Within PET-OMat-S+D3(BJ) (machine-learned potential), orthorhombic yttrium scandium nitride (YScN2) (space group Pmmn) (biaxial ε∥ = -0.75%, (001) plane) is found to have a volume of 13 Å³/atom. Within LDA, CClN (space group Pmmn) is found to have a volume of 17 Å³/atom. When it is measured, the volume is 21.63 Å³/atom (diffraction). Within LDA, hexagonal intermetallic CrCo2 (space group P6_3/mmc) is found to have a volume of 10 Å³/atom. monoclinic intermetallic Ba8CuAu3 (space group C2/m) was studied in GGA-PBEsol, where its volume equals 39 Å³/atom. monoclinic AgIn2Ga3S4Se4 (space group P2) was studied in GGA-PBEsol, where its volume equals 24 Å³/atom. Within TPSS, trigonal tantalum niobium molybdenum carbide (TaNbMo2C2) (space group P3m1) is found to have a volume of 13 Å³/atom. Within vdW-DF-C09, rhombohedral Cu3NbSe3Te (space group R3m) is found to have a volume of 23 Å³/atom. tetragonal yttrium scandium indium nitride (YSc2InN4) (space group P4mm) (biaxial ε∥ = +1.5%, (001) plane) was studied in r²SCAN, where its volume equals 13 Å³/atom.